Simulation summary

PET-OMAD-S (machine-learned potential) predicts that hcp Fe (P63/mmc) has a V/N of 9.8 Å^3/atom. In the lab, Fe (Im-3m) shows a volume of 11.78 Å³/atom (diffraction).
LDA predicts that KRbH₄N₂ (Pm) has a V/N of 12.7 Å^3/atom.
HSE06@PBE predicts that ferroelectric TaLiO₃ (R3c) (+0.8% axial strain in the [0001] direction) has a calculated electronic band gap of 5.69 eV. Experimentally, unstrained TaLiO3 (R3c) has a band gap of 4.7 eV.
PET-OMAD-S (machine-learned potential) gives NbZrHfN₃ (P3̄m1) (uniaxial strain ∥ [112̄0]: +2%, transverse dimensions constant) a strain energy Es of 5.617 meV per atom and a uniaxial stress (tension positive) of 7.873 GPa.
PBEsol predicts that high-temperature V3O5 (C2/c) has a magnetic moment of 0.62 Bohr magnetons per atom.
SevenNet-l3i5 (machine-learned potential) gives TmN (Fm3̄m) an isotropic shear modulus μ (Hill approximation) of 124.0 GPa, a Hill Young's modulus EH of 300.1 GPa, a C11 of 338.9 GPa, a C12 of 89.01 GPa, a C44 of 123.4 GPa and an isotropic Poisson ratio (VRH) of 0.210.
PBEsol predicts that cubic HfO2 (Fm-3m) has a volumetric mass density of 11.05 g/cc, a ⟨dNN⟩ of 2.174 Å, an a of 5.021 Å and an average of the 8 shortest interatomic distances from the Hf site of 2.174 Å. As measured, it has a density of 10.43 g/cm³ (cubic) and a = 5.11 Å (cubic).
LDA predicts that ordered MoSe₀.₅Te₁.₅ (P3̄m1) (ordered, space group P3̄m1, 20% unlike pairs) has an isotropic shear modulus μ (Hill approximation) of 33.77 GPa, a Hill Young's modulus EH of 81.57 GPa, a C11 of 149.6 GPa, a C12 of 37.84 GPa, a C13 of 14.09 GPa and a C33 of 51.24 GPa.
PBE predicts that TiFePdSi2 (I-4m2) (on the lattice of ZrFePdSi2) has a ⟨dNN⟩ of 2.456 Å and an average of the 16 shortest interatomic distances from the Ti site of 3.058 Å.
PBE+D3(BJ) predicts that Zr₄S₂Se₃Te₃ (P3m1) has a volumetric mass density of 5.742 g/cc, a ⟨dNN⟩ of 2.703 Å, an a of 3.711 Å, a unit-cell parameter c of 25.42 Å and an average of the 6 shortest interatomic distances from the Zr site of 2.746 Å.
PBE predicts that ordered Hg₀.₅Zn₀.₅S (P3m1) has a C13 of 38.50 GPa, a C33 of 115.0 GPa and a C44 of 19.25 GPa.
PET-OMAD-S (machine-learned potential) gives Ag₂Au₅ (R3̄m) a C44 of 21.40 GPa, an isotropic Poisson ratio (VRH) of 0.414, a vL (polycrystal) of 3.285 km/s, a transverse elastic wave velocity in the polycrystal of 1.258 km/s and a Debye temperature from elastic constants of 165.7 K.
PET-MAD-S 1.6+D3(BJ) (machine-learned potential) gives Sb2STe2 (P3m1) an isotropic shear modulus μ (Hill approximation) of 20.55 GPa, a Hill Young's modulus EH of 51.45 GPa, a C11 of 76.03 GPa, a C12 of 22.60 GPa, a C13 of 21.19 GPa and a C33 of 41.86 GPa.
PBE predicts that ordered Hf₀.₅Zr₀.₅O₂ (P4̄m2) (-1.6% biaxial strain parallel to (110)) has a strain energy Es of 7.643 meV per atom and an average in-plane stress (tensile positive) of -6.682 GPa.
PBE predicts that ordered Cd₀.₂₅Zn₀.₇₅Te (Amm2) (+2.4% axial strain in the [001] direction) has a calculated smallest direct gap of 0.763 eV.
PET-MAD-S 1.6+D3(BJ) (machine-learned potential) gives H₂SeO₃ (P1) (P = 2 GPa) a V/N of 9.8 Å^3/atom.